Computed values

In6SbAs2P3 (P31m), +2% biaxial strain in the (0001) plane; DFT (PBE) (remark: without LO-TO splitting); top zone-centre optical mode 283 1/cm
trigonal B2 Ga1 N2 P1 (No. 156); MACE-MPA-0 (machine-learned potential) (remark: without LO-TO splitting); top zone-centre optical mode 962 1/cm
orthorhombic ScNbO4 (scandium niobate) (No. 31); MACE-MPA-0 (machine-learned potential) (remark: without LO-TO splitting); top zone-centre optical mode 779 1/cm
CdTe (cadmium telluride), uniaxial [001] strain of +0.5%; Stillinger-Weber (force field) (remark: without LO-TO splitting); top zone-centre optical mode 170 1/cm; vs experiment: unstrained CdTe (F-43m): highest zone-centre phonon 141 cm⁻¹ (Raman scattering)
NiAs-type AuSn, uniaxial [11-20] strain of -2%; DFT (PBEsol) (remark: without LO-TO splitting); top zone-centre optical mode 160 1/cm
TaS2, sheet; DFT (PBEsol) (remark: without LO-TO splitting); top zone-centre optical mode 394 1/cm
In4GaP3As2 (R3m); DFT (PBEsol) (remark: without LO-TO splitting); top zone-centre optical mode 326 1/cm
monoclinic O8 Si3 Sn1 (No. 12), (010)-plane biaxial strain: -1%; DFT (PBEsol) (remark: without LO-TO splitting); top zone-centre optical mode 890 1/cm
tetragonal NbO2 (niobium dioxide) (No. 141); SevenNet-0 (machine-learned potential) (remark: without LO-TO splitting); top zone-centre optical mode 391 1/cm
MnF2, sheet; r2SCAN meta-GGA (remark: without LO-TO splitting); top zone-centre optical mode 382 1/cm
anti-Ruddlesden-Popper Ca4P2O, +2.25% equibiaxial strain in (110), other strain components zero; DFT-LDA (remark: without LO-TO splitting); top zone-centre optical mode 455 1/cm
VSe2 (vanadium diselenide), nanosheet, constrained to the NbSe2 lattice; DFT (PBE) (remark: without LO-TO splitting); top zone-centre optical mode 314 1/cm
CaAl2ZrSe6 (I-42m); SevenNet-0 (machine-learned potential) (remark: without LO-TO splitting); top zone-centre optical mode 323 1/cm
Al2PAs (R3m); GFN1-xTB (tight binding) (remark: without LO-TO splitting); top zone-centre optical mode 393 1/cm
tetragonal InTe (I4/mcm), -0.75% uniaxial strain along [110]; DFT (PBE) (remark: without LO-TO splitting); top zone-centre optical mode 177 1/cm
cubic Ge1 O4 Sn1 (No. 216); MACE-MPA-0 (machine-learned potential) (remark: without LO-TO splitting); top zone-centre optical mode 920 1/cm
tetragonal Cl4 I1 K5 (No. 123); PET-MAD-S 1.6 (machine-learned potential) (remark: without LO-TO splitting); top zone-centre optical mode 198 1/cm
ZrVTi2Si4 (Cmmm); PET-OMat-S (machine-learned potential) (remark: without LO-TO splitting); top zone-centre optical mode 387 1/cm
hexagonal Pt2 Re3 V3 (No. 187); PET-OMat-S (machine-learned potential) (remark: without LO-TO splitting); top zone-centre optical mode 244 1/cm
3C-SiC (F-43m), at 7.5 GPa; DFT (PBE) (remark: without LO-TO splitting); top zone-centre optical mode 807 1/cm; vs experiment: SiC (3C (zinc blende), F-43m) at ambient pressure: highest zone-centre phonon 797.5 cm⁻¹ (292 K, FTIR reflectance)
hexagonal CaS (calcium sulfide) (No. 194); revPBE+D3(BJ) (remark: without LO-TO splitting); top zone-centre optical mode 272 1/cm; vs experiment: CaS (Fm-3m): highest zone-centre phonon 232 cm⁻¹ (infrared spectroscopy)
hexagonal Ca1 Li1 Pb1 (No. 187); r2SCAN meta-GGA (remark: without LO-TO splitting); top zone-centre optical mode 337 1/cm
hexagonal Ca1 Li1 P1 (No. 189); PET-OMAD-S+D3(BJ) (machine-learned potential) (remark: without LO-TO splitting); top zone-centre optical mode 426 1/cm
L12 LuAl3, (001)-plane biaxial strain: -1%; PET-OMAD-S (machine-learned potential) (remark: without LO-TO splitting); top zone-centre optical mode 278 1/cm
monoclinic Hg1 Te6 Zn5 (No. 6); Stillinger-Weber (force field) (remark: without LO-TO splitting); top zone-centre optical mode 275 1/cm
SrGa2 (P6/mmm), -4.5% uniaxial strain along [1-100], other dimensions held; optB88-vdW (remark: without LO-TO splitting); top zone-centre optical mode 248 1/cm
CdZnSeTe (P3m1), -4.5% uniaxial strain along [1-100]; PET-MAD-S 1.6 (machine-learned potential) (remark: without LO-TO splitting); top zone-centre optical mode 205 1/cm
NbSe2 (niobium diselenide), nanosheet; DFT (PBE) (remark: without LO-TO splitting); top zone-centre optical mode 286 1/cm
TaNbC2 (P4/mmm), +1.5% uniaxial strain along [110]; r2SCAN meta-GGA (remark: without LO-TO splitting); top zone-centre optical mode 606 1/cm
wurtzite zinc selenide (No. 186), (0001)-plane biaxial strain: -1%; DFT (PBE) (remark: without LO-TO splitting); top zone-centre optical mode 203 1/cm; vs experiment: unstrained ZnSe (zinc blende, F-43m): highest zone-centre phonon 205 cm⁻¹ (powder, 300 K, Raman scattering)
cubic Co1 Mo2 (No. 225); EAM (force field) (remark: without LO-TO splitting); top zone-centre optical mode 239 1/cm
tetragonal Nb2 O10 Ta1 V1 (No. 81); MACE-MPA-0 (machine-learned potential) (remark: doubtful; without LO-TO splitting); top zone-centre optical mode 974 1/cm